DFT results

| Compound | Symmetry | Method | Result | observed |
|---|---|---|---|---|
| orthorhombic Ni2P | Pnma | r²SCAN | average volume per atom 11.0 Å³/atom | Ni2P (P-62m): volume 11.17 Å³/atom (diffraction) |
| tetragonal Ca2Pt4CuGe3 | P-4m2 | r²SCAN | Pt 5d orbital occupancy per atom 9.1; platinum 5d band centre (filled states only, Fermi level at zero) -3.90 eV; Cu 3d orbital occupancy per atom 9.8; copper 3d band centre (filled states only, Fermi level at zero) -2.69 eV; Ge 4s orbital occupancy per atom 1.5; germanium 4s band centre (filled states only, Fermi level at zero) -9.35 eV | - |
| tetragonal AgCuIn2Se4 | I-42m | r²SCAN+rVV10 | interband ε_2 at 3 eV 3.6; interband ε_2 at 5 eV 7.0 | - |
| Sr3AgF7 | Cmcm | r²SCAN shifted to the HSE06 gap | a-axis refractive index at 589 nm 1.52; index of refraction for b-polarized light (589 nm) 1.51; c-axis refractive index at 589 nm 1.51 | - |
| monoclinic Ti2VC2 | C2/m | r²SCAN | elastic constant C46 -6.7 GPa | - |
| cubic ScPdCuSn | F-43m | r²SCAN | minimum Pd–Sn interatomic distance 2.80 Å; minimum Sc–Cu interatomic distance 2.80 Å; minimum Sc–Pd interatomic distance 2.80 Å | - |
| tetragonal Sr2InGa2 | P4/mbm | r²SCAN | Ga 4p orbital occupancy per atom 2.5; gallium 4p band centre (filled states only, Fermi level at zero) -1.78 eV | - |
| HgBiAs | P3m1 | r²SCAN+rVV10 | elastic constant C11 65.8 GPa; elastic constant C12 12.8 GPa; elastic constant C13 22.5 GPa; elastic constant C33 31.5 GPa; elastic constant C44 14.1 GPa; elastic constant C14 -12.4 GPa | - |
| CsNaBr2 | P4/nmm | r²SCAN+rVV10 | average electron effective mass 0.37 m0 | - |
| orthorhombic RbNa2Sn2I7 | Imm2 | r²SCAN+rVV10 | calculated SOC-corrected minimum direct gap 0.80 eV | - |
| orthorhombic Sc3As | Pnma | r²SCAN | Sc 3d contribution to N(E_F) in states per eV per Sc atom 0.62; As 4s contribution to N(E_F) in states per eV per As atom 0.005; As 4p contribution to N(E_F) in states per eV per As atom 0.030 | - |
| tetragonal Gd2Pd2In | P4/mbm | r²SCAN | d(log moment)/d(log volume) 0.03; K 89.0 GPa | - |
| orthorhombic Co2PaReO8 | Cmmm | r²SCAN+U shifted to the HSE06 gap | calculated offset of the absorption onset above the band gap 0.05 eV; direct absorption onset at α = 10 μm⁻¹ 2.46 eV; absorption coefficient at 589 nm from direct transitions 0.00 per μm; ideal PCE at 0.5 μm absorber thickness (direct transitions only) 15.6 % | - |
| cubic V3Al2N | P4132 | r²SCAN | average atomic basin volume of vanadium from Bader analysis 11.2 Å^3; average atomic basin volume of aluminum from Bader analysis 11.6 Å^3; average atomic basin volume of nitrogen from Bader analysis 10.0 Å^3 | - |
| monoclinic Sr2Mg2Pt | C2/c | r²SCAN | minimum Mg–Pt interatomic distance 2.69 Å; minimum Sr–Pt interatomic distance 3.18 Å | - |
| La7BiBr12 | R-3m | r²SCAN+rVV10 | unscreened intraband plasma energy 1.95 eV; energy of the lowest plasmon mode 15.47 eV; solar absorptivity of the opaque material 74 %; luminous transmittance of a 10 nm thick film 76 %; bandwidth of hyperbolic dispersion 0.00 eV; average interband ε₂ between 800 and 2500 nm 7.3 | - |